* wurtzite CdO in P63mc: DFT (r2SCAN) crystallographic density D_x 6.562 g/cc, mean nearest-neighbour (NN) spacing 2.190 Å, a 3.652 Å, lattice constant c 5.627 Å, average of the 4 shortest interatomic distances from the Cd site 2.198 Å; vs observed: CdO (cubic, Fm-3m): density = 8.15 g/cm³ (298 K)
* Nb3AsP2 in P-6m2: DFT (r2SCAN) crystallographic density D_x 6.959 g/cc, mean nearest-neighbour (NN) spacing 2.556 Å, a 3.363 Å, lattice constant c 10.12 Å, average of the 6 shortest interatomic distances from the Nb site 2.573 Å
* Mn2AlSi2 in P-3m1: DFT (r2SCAN) (remark: not the ground state) crystallographic density D_x 4.660 g/cc, mean nearest-neighbour (NN) spacing 2.340 Å, a 4.130 Å, lattice constant c 4.655 Å, average of the 11 shortest interatomic distances from the Mn site 2.543 Å
* Ba3Mg3Sb2AsH3 in R3: DFT (r2SCAN) crystallographic density D_x 4.503 g/cc, mean nearest-neighbour (NN) spacing 2.319 Å, a 8.084 Å, lattice constant c 15.76 Å, average distance from As to its 3 nearest neighbors 2.619 Å, average distance from Sb to its 3 nearest neighbors 2.809 Å
* AgSb in Amm2: DFT (r2SCAN) crystallographic density D_x 7.973 g/cc, mean nearest-neighbour (NN) spacing 2.874 Å, a 3.193 Å, cell parameter along the b axis 13.72 Å, lattice constant c 6.550 Å, average of the 7 shortest interatomic distances from the Sb site 3.044 Å
* Mg2HgZnSeTe3 in Cm: DFT (r2SCAN) crystallographic density D_x 5.176 g/cc, mean nearest-neighbour (NN) spacing 2.641 Å, a 14.72 Å, cell parameter along the b axis 4.458 Å, lattice constant c 7.702 Å, ∠(a, c) of the conventional cell 99.80 °
* K3LuV2O8 in P-3m1: hybrid DFT (HSE06) crystallographic density D_x 3.816 g/cc, mean nearest-neighbour (NN) spacing 1.949 Å, a 5.888 Å, lattice constant c 7.568 Å, average of the 6 shortest interatomic distances from the Lu site 2.212 Å; vs observed: a = 5.855, c = 7.578 Å (293 K, diffraction)
* ordered CaGaAlSe3.5S0.5 in Pm: DFT (r2SCAN) crystallographic density D_x 3.937 g/cc, mean nearest-neighbour (NN) spacing 2.442 Å, a 7.099 Å, cell parameter along the b axis 7.814 Å, lattice constant c 7.100 Å, ∠(a, c) of the conventional cell 113.2 °